First-principles data

DFT-r2SCAN run on zinc-blende magnesium selenide finished: transverse sound velocity vt of the polycrystalline aggregate = 2.345 km/s, Debye temperature from elastic constants = 264.1 K
DFT-r2SCAN run on sodium niobate (NaNbO3) [R3c] finished: transverse sound velocity vt of the polycrystalline aggregate = 3.392 km/s, Debye temperature from elastic constants = 493.6 K
DFT-PBEsol run on WNb [Cmmm] finished: transverse sound velocity vt of the polycrystalline aggregate = 2.513 km/s, Debye temperature from elastic constants = 330.5 K
rVV10 run on zirconium diselenide (ZrSe2) [Pca21] finished: transverse sound velocity vt of the polycrystalline aggregate = 2.312 km/s, Debye temperature from elastic constants = 267.0 K
DFT (LDA) run on C40 vanadium disilicide finished: transverse sound velocity vt of the polycrystalline aggregate = 5.816 km/s, Debye temperature from elastic constants = 827.8 K [experimental value: transverse speed of sound = 5.535 km/s (ultrasonic), Debye temperature = 660 K (calorimetric, low-temperature specific heat)]
DFT-r2SCAN run on ThAl [Cmcm] finished: transverse sound velocity vt of the polycrystalline aggregate = 2.231 km/s, Debye temperature from elastic constants = 246.7 K
DFT (LDA) run on Sn2Si3Ge5 [Imm2] finished: transverse sound velocity vt of the polycrystalline aggregate = 3.209 km/s, Debye temperature from elastic constants = 371.7 K
PET-MAD-S 1.6 (machine-learned potential) run on HfTaC2 [P2/m], P2/m ordered phase finished: transverse sound velocity vt of the polycrystalline aggregate = 3.373 km/s, Debye temperature from elastic constants = 489.9 K